Simulation summary

SnSi2 in P-3m1; r²SCAN; density 3.978 g/cm³; mean nearest-neighbour distance 2.462 Å; unit cell dimension a 4.057 Å; c lattice constant 10.24 Å; ⟨d⟩ from the Sn site to its 4 NNs 2.673 Å
HfSiC2 in P3m1, +1.5% biaxial strain in the (0001) plane; GGA-PBE; electron band mass 0.59 mₑ
GeSb2Se2Te2, sheet; GGA-PBEsol (remark: doubtful); ionization potential (IP) 4.38 eV
K4ZnP2 in R-3m; PBE+D3; average volume per atom 34.0 Å³/atom [expt.: volume = 34.53 Å³/atom (diffraction)]
Hf3WO8 in Amm2; PET-OMat-S (machine-learned potential); incompressibility 180 GPa
ZrSi3N4 in R-3m; GGA-PBE; density 5.046 g/cm³; mean nearest-neighbour distance 1.991 Å; unit cell dimension a 2.902 Å; c lattice constant 31.35 Å; ⟨d⟩ from the Si site to its 6 NNs 2.025 Å
hcp Ag in P63/mmc; SCAN; density of states within about 0.2 eV of the Fermi energy 0.282 states/eV per atom
PtPdNi2Ge4 in Pm; r²SCAN; average volume per atom 14.9 Å³/atom